When Ti2Sm2O5S2 (I4/mmm) is measured, a = 3.819, c = 22.964 Å (diffraction). Within AM05, Ti₂Sm₂O₅S₂ in I4/mmm, tetragonal is found to have a lattice parameter along the a axis of 3.803 Å and a unit-cell parameter c of 22.867 Å.

In the lab, Cu2CdSiS4 (Pmn21) shows a band gap of 2.52 eV (powder, UV/Vis/NIR diffuse reflectance). Within PBE0, Cu2CdSiS4 in Pmn21 is found to have a calculated band gap of 3.03 eV.

Fe2P in P-62m was studied in DFT-r2SCAN, where its cohesive energy equals 4.54 eV per atom.

In the lab, I (Cmce) shows a Debye temperature of 106 K (calorimetric, heat capacity Debye fit). orthorhombic iodine in Cmce, orthorhombic was studied in optB86b-vdW, where its longitudinal sound speed cl equals 2.32 km s⁻¹, its transverse sound velocity vt equals 1.38 km s⁻¹ and its θD equals 119 K.

In the lab, CdCr2S4 (Fd-3m) shows a = 10.19 Å (spinel). Within AM05, spinel cadmium chromium sulfide is found to have a lattice parameter along the a axis of 10.166 Å.

In the lab, Ba2NiWO6 (Fm-3m) shows a = 8.06 Å (powder, diffraction). Within vdW-DF3-opt2, Ba2NiWO6 in Fm-3m is found to have a lattice parameter along the a axis of 8.053 Å.

Experiment gives Cu2Mg (Fd-3m) a formation enthalpy of -33.55 kJ/mol (calorimetry). Within B3LYP, Cu₂Mg Laves phase is found to have a ΔEf of -0.18 eV per atom.

Within revPBE, In₂Na₂GeSe₆ in Cc, monoclinic is found to have a ΔEf of -0.69 eV per atom.